First-principles data

[r2SCAN] Al3In4N2P5 (space group R3m, rhombohedral), lattice fixed to that of In4Al3N2As5: calculated bandgap energy = 0.0 eV
[HSE06] MoLi2NaO4 (space group I-42m, tetragonal): calculated bandgap energy = 2.0 eV
[PBEsol] Au3V (space group Pm-3m, cubic): calculated bandgap energy = 0.0 eV
[HSE06] Ga2AlHf6N3 (space group C2/m, monoclinic): calculated bandgap energy = 0.0 eV
[GLLB-SC] MgPb3Hg2Te6 (space group C2): calculated bandgap energy = 1.2 eV
[AM05] W3CrC2N2 (space group P3m1, trigonal): calculated bandgap energy = 0.0 eV
[HSE06] lithium hexafluorostannate (space group R3, rhombohedral), lattice fixed to that of Li2PbF6: calculated bandgap energy = 7.8 eV
[GW (G0W0@r2SCAN)] rhombohedral sulphur, at 1 gigapascals: calculated bandgap energy = 3.7 eV; vs observed: S (native sulfur, Fddd) at ambient pressure: band gap 2.6 eV (approximate)
[M05-2X] Cd5ZnO6 (space group P31m, trigonal): calculated bandgap energy = 4.1 eV; vs observed: Cd5ZnO6 (alloy, Fm-3m): band gap 1.09 eV (film, ARPES)
[DD-PBE0] Ca9Te2SeC9 (space group P-62m): calculated bandgap energy = 1.8 eV
[HSE06] TiSeO (space group P3_1, trigonal): calculated bandgap energy = 2.3 eV
[HSE06] Cr5CsSe8 (space group C2/m, monoclinic): calculated bandgap energy = 0.9 eV
[HSE06] PbGe2Cl6 (space group C2/m, monoclinic): calculated bandgap energy = 3.6 eV
[r2SCAN] C14H4S12 (space group P-1, triclinic), (001) plane strained biaxially by -3%: calculated bandgap energy = 1.1 eV
[HSE06+D3(BJ)] AsS2 (space group P2_1, monoclinic): calculated bandgap energy = 1.9 eV
[PBEsol] Re4WTi5 (space group P4/mmm, tetragonal), at 4 gigapascals: calculated bandgap energy = 0.0 eV
[r2SCAN] Zn4O3Te (space group I-42m, tetragonal): calculated bandgap energy = 0.6 eV
[HSE06] RuTi6TeSe (space group P-6, hexagonal), lattice fixed to that of Zr6RuTeSe: calculated bandgap energy = 0.0 eV
[HSE06] W4MoGe3 (space group I4/mcm), on the lattice of Nb4MoGe3: calculated bandgap energy = 0.0 eV
[LAK] Ni2PtPdSi4 (space group P1, triclinic), P1-type order, 67% pairs of dissimilar atoms: calculated bandgap energy = 0.0 eV
[HSE06] LaAcBa2O4I2 (space group Pm, monoclinic), Amm2-type order, 76% pairs of dissimilar atoms: calculated bandgap energy = 4.6 eV
[DD-r2SCANH] CoKCs2C6N6 (space group Fm-3m, cubic): calculated bandgap energy = 9.6 eV
[r2SCAN] FeLu2LiO6 (space group R-3, rhombohedral), 120° spiral spin structure: calculated bandgap energy = 1.3 eV
[WC+SOC] alpha-titanium: calculated bandgap energy = 0.0 eV; vs observed: band gap 0 eV (a metal, no gap)
[HSE06] Ga2Ir2Mg (space group P4/mbm, tetragonal), at 1.5 gigapascals: calculated bandgap energy = 0.0 eV
[HSE06+D3(BJ)] C8H32N4O16P4 (space group I-4, tetragonal): calculated bandgap energy = 7.4 eV
[HSE06] Sn2Cu3Pd4 (space group C2/m, monoclinic), (100) plane strained biaxially by +2%: calculated bandgap energy = 0.0 eV
[PBEsol] SnSc4AsTe2 (space group P2/m, monoclinic): calculated bandgap energy = 0.0 eV
[PBEsol] CdAgPS4 (space group I-4, tetragonal): calculated bandgap energy = 1.9 eV
[SG4] BiSn4Ga2As (space group C2, monoclinic): calculated bandgap energy = 0.0 eV
[r2SCAN] InNi2U (space group Fm-3m, cubic), (001) plane strained biaxially by +1.2%: calculated bandgap energy = 0.0 eV; vs observed: unstrained InNi2U (MnCu2Al type, Fm-3m): band gap 0 eV (a metal, no gap)
[N12] ZnB2GeN4 (space group I-42m, tetragonal): calculated bandgap energy = 3.2 eV